When vanadium chromium carbide (VCr$_{2}$C$_{2}$) [Cmcm] is calculated with DFT (r2SCAN), the magnetization M is 0.0 μB per atom.

When rorisite (calcium fluorochloride) is calculated with diffusion Monte Carlo on cohesion (with LDA's fixed nodes), the DMC cohesive energy is 4.88 eV per atom.

We ran HSE06+D3 on ZnSiBi$_{2}$ [I-42d] and found that its ΔH$_{f}$ is 0.3 eV per atom.

We ran DFT (r2SCAN) on the Ca-Au-Tl compound CaAuTl [Pnma] and found that its volume per atom is 25 Å³/atom.

When titanium vanadium oxide (TiV$_{2}$O$_{4}$) [Cmmm] (double counting: following, bands: pbesol, kelvin: 600) is calculated with PBEsol+DMFT at 600 K, the smaller of the magnetic-ion shares of the valence and conduction band edge states in DMFT, taken as 0 when no gap exists or a wide band sets it is 35 %.

We ran DFT (r2SCAN) on Cu$_{2}$CdSiTeS$_{3}$ [Pmn2$_{1}$] and found that its bulk elastic modulus is 72 GPa.

When chalcopyrite zinc germanium arsenide [I-42d] is calculated with DFT (r2SCAN), the shear modulus is 44 GPa and the Young modulus is 109.1 GPa.

We ran harmonic phonons in HSE06 (as a correction to r2SCAN's) on AuAsO4 [C2/c] and found that its lowest zone-center optical phonon frequency (HSE06, imaginary shown as negative) is 87 cm^-1, its highest Γ-point phonon frequency without LO-TO splitting (HSE06) is 908 cm^-1, its wavenumber of the softest cell-doubling phonon with the HSE06 hybrid functional (negative when imaginary) is 24 cm^-1, its wavenumber of the largest imaginary mode at the HSE06 level (written as negative, 0 if absent) is 0 cm^-1, its upper limit of the phonon spectrum calculated with HSE06 is 916 cm^-1 and its ⟨ω$_{ph}$⟩ (HSE06) is 415 cm^-1.

We ran DFT (r2SCAN) on a (010)-oriented surface of manganese cobalt silicide (Mn$_{2}$Co$_{3}$Si) [Cmmm] and found that its surface formation energy is 2.0 J/m2.

We ran G₀W₀@r2SCAN (with r2SCAN's spin-orbit coupling added) on calcium zirconium oxide (Ca$_{3}$Zr$_{2}$O$_{7}$) [Cmcm] and found that its calculated smallest direct gap from G0W0 with spin-orbit coupling is 5.76 eV and its calculated minimum direct gap minus fundamental gap from G0W0 with spin-orbit coupling is 0.00 eV.

When nickel palladium silicide (NiPdSi$_{2}$) [Pmc2$_{1}$] is calculated with DFT (r2SCAN), the ΔH$_{f}$ is -0.5 eV per atom.

We ran hybrid DFT (HSE06) on pseudobrookite-type iron dititanate and found that its calculated electronic band gap is 2.0 eV.

We ran diffusion Monte Carlo on cohesion (with LDA's fixed nodes, against r2SCAN+rVV10) on β-tellurium trioxide and found that its diffusion Monte Carlo correction to the cohesive energy is -0.52 eV per atom.

We ran DFT (r2SCAN) on sodium magnesium arsenide (NaMgAs) [P4/nmm] and found that its crystallographic density D$_{x}$ is 2.96 g/cm³, its formation energy with respect to competing phases is -96 meV/atom and its cohesive energy is 2.68 eV per atom.

We ran DFT (r2SCAN) on the (021) surface of LiNb2O5 [Cmcm] and found that its surface formation energy is 0.9 J/m2.

We ran r2SCAN+rVV10 on CdIn4Sb4Se [R3m] and found that its volume per atom is 34 Å³/atom.

When cobalt arsenide [P6$_{3}$/mmc] is calculated with r2SCAN+rVV10, the volume per atom is 13 Å³/atom. When CoAs (Cmcm) is measured, the volume is 13.43 Å³/atom (diffraction).

We ran hybrid DFT (HSE06) on chromium tantalate [I4$_{1}$md] (remark: the magnetic order is undecided) and found that its maximum atomic magnetic moment μ$_{max}$ is 2.46 μB, its saturation magnetisation μ_0M_s is 0.00 T and its energy of the lowest non-ferromagnetic order relative to the ferromagnetic state is -1 meV per magnetic atom.

When MgCdGe2As4 [I-4] is calculated with r2SCAN+rVV10, the magnetization M is 0.0 μB per atom.

When a (10-10)-oriented surface of cesium chromium fluoride (CsCrF$_{4}$) [P-62m] is calculated with r2SCAN+U, the ionization potential (IP) is 5.6 eV.

When the Ti-Ta-Sn compound Ti$_{2}$TaSn [Cmcm] is calculated with DFT (r2SCAN), the crystallographic density D$_{x}$ is 9.17 g/cm³, the formation energy with respect to competing phases is -9 meV/atom, the cohesive energy is 5.45 eV per atom and the total density of states (TDOS) at E$_{F}$ is 0.86 per eV per atom.

When ferric molybdate [Pbcn] is calculated with r2SCAN+U, the calculated electronic band gap is 3.0 eV.

We ran hybrid DFT (HSE06) on cadmium zinc manganese telluride (CdZnMnTe$_{3}$) [Imm2] and found that its calculated direct band gap is 2.29 eV and its calculated electronic band gap E$_{g}$ with SOC included is 2.10 eV.

We ran DFT (r2SCAN) on a Si$_{2}$Se(001) slab [Imma] and found that its ionization potential (IP) is 4.9 eV.

We ran DFT (r2SCAN) on α-potassium tetrafluoroargentate(II) (remark: the magnetic order is undecided) and found that its magnetization M is 0.1 μB per atom.

When the Ta-Nb-W compound TaNb$_{2}$W$_{2}$ [Cmcm] is calculated with DFT (r2SCAN), the volume per atom is 17 Å³/atom.

We ran DFT (r2SCAN) on calcium titanium tin oxide (CaTi$_{2}$SnO$_{6}$) [P2$_{1}$/m] (no spin) and found that its crystallographic density D$_{x}$ is 5.01 g/cm³ and its cohesive energy is 6.07 eV per atom.

When molybdenum boride (Mo$_{5}$B$_{6}$) [Cmmm] is calculated with DFT (r2SCAN), the ΔH$_{f}$ is -0.5 eV per atom.

We ran DFT (r2SCAN) on the Zr-Mn-Ga-Sn compound Zr$_{2}$Mn$_{12}$GaSn$_{11}$ [P-6m2] and found that its shear modulus is 56 GPa and its Young modulus is 134 GPa.

When alumotantite (aluminum tantalate) is calculated with G₀W₀@r2SCAN, the calculated E$_{g}$,dir − E$_{g}$ (G0W0, no excitonic effects) is 0.14 eV.

When the Nd-Cr-Al compound NdCr$_{4}$Al$_{8}$ [I4/mmm] is calculated with DFT (r2SCAN), the bulk elastic modulus is 96 GPa.

We ran hybrid DFT (HSE06) on Ag2CdSiTe3Se [Cm] and found that its calculated electronic band gap is 1.1 eV.